orthorhombic Ca2Si [Pnma] by a calculation of effective masses (r2SCAN on HSE06's structure, without spin-orbit coupling) → direction-averaged hole mass 0.57 m₀, DOS effective mass of electrons mde 0.39 m₀, m*e along the lightest axis 0.14 m₀, maximum directional electron effective mass 0.73 m₀, CB to CB+1 separation ΔE at the CBM k-point 0.79 eV, density of states effective mass of holes mdh 0.93 m₀
Na2PtH3 [Immm] by DFT-r2SCAN → computed VBM–CBM gap 0.0 eV
PtInSn [F-43m] by DFT-r2SCAN → integrated solar absorptance A_sol of an optically flat surface 35 %, negative of the ratio of the real to the imaginary part of the permittivity at 633 nm 0.09, spectral reflectance at 633 nm 48 %, T_vis (daylight, 10 nm thick film) 27 %, reflectance difference between polarizations at 633 nm 0 points, intermediate-to-maximum principal plasma frequency ratio 1
GaO [Pnnm] by r2SCAN+rVV10 → cell volume per atom 15 Å3/atom
Ba(N3)2 [C2/m] by DFT-HSE06 → computed direct gap Eg^dir 4.96 eV
GaF3 [R-3c] by DFT-r2SCAN → bulk modulus 43 GPa; vs observed: bulk modulus 28 GPa (powder, angle-dispersive X-ray diffraction up to 10 GPa)
ZnGaSe2 [P3m1] by a fit to the RPA's screening (on r2SCAN's bands) → screening parameter μ 1.20 Å⁻¹
3C-SiC [F-43m] by DFT-HSE06 → computed direct gap Eg^dir 5.72 eV, crystal density 3.24 g/cm3, decomposition energy (negative if stable) -275 meV/atom; vs observed: smallest direct gap 6.0 eV (3C, 298 K), density 3.22 g/cm³ (3C, 300 K)
BaSrNb2O6 [Fm-3m], wavelength: 633, thickness: 10 by PBEsol, from the optical spectrum → intraband plasma frequency 4.82 eV
HfZrCu [I4mm] by DFT-r2SCAN → decomposition energy (negative if stable) -2 meV/atom, N(EF) 0.48 per eV per atom
KNa2B3O6 [P-1] by DFT-r2SCAN → electronic part of the relative permittivity (εel) 2.31, minimum optical vibrational frequency 72 cm-1, maximum phonon frequency ω_max at Γ (with NAC) 1563 cm-1, reciprocal effective permittivity for polarons (1/ε∞ − 1/ε0) 0.252
ScPtSi [Pnma] by DFT-r2SCAN → crystal density 8.96 g/cm3, decomposition energy (negative if stable) -56 meV/atom, cohesive energy 6.06 eV per atom, N(EF) 0.37 per eV per atom
LaYCF [R-3m] by DFT-r2SCAN → cell volume per atom 20 Å3/atom
Li3SiB3O8 [P2] by DFT-r2SCAN → formation enthalpy -2.6 eV per atom
Sr2(BH4)I3 [P3m1] by DFT-HSE06 → computed direct gap Eg^dir 4.46 eV
K2Pd(CN)4 [I41/amd] by DFT-HSE06 → computed VBM–CBM gap 5.8 eV
Hf6NiSb2 [P-62m] by DFT-r2SCAN → formation enthalpy -0.6 eV per atom
LuCdCI [P-3m1] by r2SCAN+D4 → computed Kane energy at the minimum direct band gap 0.97 eV, computed optical absorption edge minus bandgap 0.31 eV
PtAu2Al6 [P-3m1] by DFT-r2SCAN → transparency bandwidth above the lowest plasmon energy 0.00 eV, width of the spectral range with hyperbolic behavior 0.00 eV, chroma √(a*² + b*²) 59, CIELAB L* 87, colour coordinate a* 0.00, yellowness (b*) 59
CaIn2Pb [P4/mmm] by DFT-r2SCAN → crystal density 7.31 g/cm3, decomposition energy (negative if stable) 44 meV/atom, cohesive energy 2.83 eV per atom, N(EF) 0.46 per eV per atom
MgGa2 [P63/mmc] by r2SCAN, from the optical spectrum → intraband plasma frequency 5.12 eV
KCuF3 [P4/mbm] by DFT-r2SCAN → largest atom-resolved magnetic moment 0.73 Bohr magnetons, magnetization 0.00 T, energy by which FM order is favored over the best competing order -52 meV per magnetic atom; vs observed: ordered moment 0.48 μB (polytype d, for Cu)
CaAl2As2 [R-3m], start: HSE06 by G₀W₀@HSE06 → lowest direct HSE06+G0W0 bandgap 2.05 eV, Eg^dir − Eg (HSE06+G0W0) 0.82 eV
K2ZnPF [P63/mmc] by r2SCAN+rVV10 → crystal density 2.95 g/cm3, decomposition energy (negative if stable) 17 meV/atom, cohesive energy 3.11 eV per atom